First-principles data

tetragonal beryllium sulfide (BeS) (space group P42/mnm, #136) was studied in DFT (r2SCAN), where its volume equals 15.1 Å³/atom.
Within DFT (r2SCAN), SrPdO3 (space group C2/m) (+2% biaxial strain in the (010) plane) is found to have a volume of 13.9 Å³/atom.
Within DFT-PBEsol, trigonal Ga2PBi (space group P3m1, #156) is found to have a volume of 25.5 Å³/atom.
tetragonal Zn2GeTe4 (space group I-42m, #121) was studied in DFT (r2SCAN), where its volume equals 31.0 Å³/atom.
Within DFT (LDA), Ru3WO8 (space group Immm) is found to have a volume of 10.4 Å³/atom.
HfSe2I2 (space group C2/m) was studied in HSE06+D3(BJ), where its volume equals 30.1 Å³/atom.
monoclinic AgCoSeS (space group Cm, #8) was studied in DFT (r2SCAN), where its volume equals 18.5 Å³/atom.
Hf2Se (space group P63/mmc) was studied in DFT (LDA), where its volume equals 19.8 Å³/atom.
orthorhombic Ti4Zr4Bi3Sb (space group Amm2, #38) was studied in DFT (r2SCAN), where its volume equals 22.0 Å³/atom.
SiSe2 (space group P3221) was studied in r²SCAN+D4, where its volume equals 25.1 Å³/atom. Experiment gives SiSe2 (Ibam) a volume of 28.28 Å³/atom (diffraction).
Within DFT-PBEsol, LiMgN (space group Pnma) is found to have a volume of 10.3 Å³/atom.
Within DFT (LDA), hexagonal CaLiAl (space group P-62m, #189) is found to have a volume of 23.6 Å³/atom.
orthorhombic ScMoN3 (space group Ama2, #40) was studied in DFT (r2SCAN), where its volume equals 13.1 Å³/atom.
orthorhombic ScAlN2 (space group Pmmn, #59) (-1.5% uniaxial deformation along [100]) was studied in AM05, where its volume equals 9.7 Å³/atom.
Within DFT (r2SCAN), tetragonal In2NAs (space group P-4m2, #115) (-0.8% isotropic strain within the (001) plane) is found to have a volume of 21.2 Å³/atom.
Within PET-OMat-S (machine-learned potential), CaNiAu (space group Imma) is found to have a volume of 18.4 Å³/atom.
Within DFT-PBEsol, HfNbCu2Si4 (space group P4mm) is found to have a volume of 14.3 Å³/atom.
monoclinic HfZrGe2O8 (space group Cm, #8) was studied in SevenNet-0+D3(BJ) (machine-learned potential), where its volume equals 12.5 Å³/atom.
Within DFT (r2SCAN), orthorhombic Y3Cu2 (space group Cmmm, #65) is found to have a volume of 24.2 Å³/atom.
Within DFT-PBEsol, monoclinic InB3P4 (space group Cm, #8) is found to have a volume of 14.4 Å³/atom.
hexagonal SrHOI (space group P63mc, #186) (under 3 GPa pressure) was studied in DFT-PBEsol, where its volume equals 20.3 Å³/atom.
hexagonal beryllium oxide (BeO) (space group P63/m, #176) was studied in DFT (r2SCAN), where its volume equals 8.1 Å³/atom. In experiments on BeO (P63mc), the volume is 6.90 Å³/atom (diffraction).
trigonal Mg2CdZn3O6 (space group P3m1, #156) (-1.6% isotropic strain within the (10-10) plane) was studied in DFT-PBEsol, where its volume equals 9.9 Å³/atom.
Within r²SCAN+rVV10, trigonal TiWAu (space group P-3m1, #164) is found to have a volume of 16.1 Å³/atom.